First-principles data

Compound	Space group	Case	expt.	Functional	Remark	Result
Ga₄TeSe₂S	P3m1	neutral V_{Ga} (site 2 of 4), vs. pure elements, 32 atoms/cell	-	PBE+D3(BJ)	-	formation energy 1.16 eV
MgZn₃O₄	R3m	neutral Zn_{Mg}, vs. pure elements, 32 atoms/cell	-	GGA-PBE	-	formation energy 2.40 eV
ZrTiC₂	R3̄m	Hf_{Ti}, 1 out of 7	-	PET-OMAD-S (machine-learned potential)	-	substitution energy -0.20 eV
Bi3Sb3Se3Te2S4	-	sheet	-	HSE	doubtful	electron affinity 4.64 eV
CaCdF₄	C2/m	(100)-oriented surface, 12.5 Å thick film	-	HSE06@PBE	-	electron affinity 3.21 eV
Cd₂SnGeO₆	R3	-	-	PBE+D3(BJ)	-	volume 11.7 Å³ per atom
2H-LiNbS₂	P6₃/mmc	(112̄0)-oriented surface, 5.0 Å thick film	-	DFT-LDA	doubtful: it includes the strain energy of another functional's geometry	surface energy 1.74 J/m²
zirconium tetrabromide	P2/c	-	-	r²SCAN+D3(BJ)	-	mean distance from Zr to its 6 nearest neighbours 2.653 Å
hexagonal niobium disilicide	-	(0001)-oriented surface, 13.1 Å thick film	NbSi2 (P6222): work function 4.34 eV	revPBE	-	work function 3.90 eV
wurtzite indium(III) arsenide	P6₃mc	(101̄0)-oriented surface, 7.4 Å thick film	-	GGA-PBEsol	-	mean distance to the nearest neighbour 2.597 Å; distance between the film's outermost nuclei 5.606 Å; shortest distance between two atoms 2.560 Å
alpha-cesium chloride	-	neutral V_{Cl}, 32 atoms/cell	undoped CsCl (Pm-3m): band gap 8.3 eV	GGA-PBE	-	calculated widest gap near the Fermi level 4.793 eV; calculated gap between filled and empty levels 0.000 eV
Cr₂TiS₄	C2/m	-	-	AM05	-	magnetic moment 0.84 μB per atom
Nb₆CN₂	P3̄m1	-	-	GGA-PBEsol	-	density of states within about 0.4 eV of the Fermi level 0.421 states/eV per atom
NiPt₃Ge₂Si₂	Pm	-	-	PET-OMat-S (machine-learned potential)	-	formation energy -0.53 eV per atom
aluminium phosphide	-	(110)-cut slab, ~8 Å thick, outermost P replaced by As	-	r²SCAN+D4	-	ionization energy 5.76 eV
BaCdSbF	P4/nmm	(100) surface, 9.3 Å film	-	rev-vdW-DF2	-	electron affinity 2.75 eV
Al₃GaN₄	P6₃mc	-	-	GGA-PBE	-	lattice constant a 6.297 Å; lattice constant c 5.084 Å; density 3.932 g/cm³; mean distance to the nearest neighbour 1.910 Å; mean distance from N to its 4 nearest neighbours 1.921 Å
nickel	-	-	ordered moment 0.6 μB (for Ni, reduced to saturation at 0 K)	GGA-PBE	-	density of states within about 0.4 eV of the Fermi level 1.536 states/eV per atom; spin polarisation near the Fermi level -68.99 %; largest spin moment on one atom 0.657 μB
Ge9Si	Cm	neutral Ge vacancy (site 6 of 9), 30-atom cell	-	DFT-LDA	-	calculated gap between filled and empty levels 0.000 eV
aluminium niobate	Pbcn	-	-	HSE06@PBE	-	calculated band gap 4.75 eV
zinc(II) oxide	-	(101̄0)-oriented surface, 11.2 Å thick film	-	r²SCAN	doubtful: it includes the strain energy of another functional's geometry	surface energy 1.12 J/m²
ZrTiSi₂	P2₁/m	-	-	PET-OMAD-S (machine-learned potential)	-	formation energy -0.91 eV per atom
TiNbSi₄	F222	-	-	GGA-PBEsol	-	lattice constant a 4.778 Å; lattice constant b 8.244 Å; lattice constant c 8.584 Å; density 4.972 g/cm³; mean distance to the nearest neighbour 2.535 Å; shortest distance between two atoms 2.519 Å
CdPbO₂	P2₁/m	(010)-oriented surface, 4.0 Å thick film	-	GGA-PBE	doubtful: it includes the strain energy of another functional's geometry	surface energy 0.40 J/m²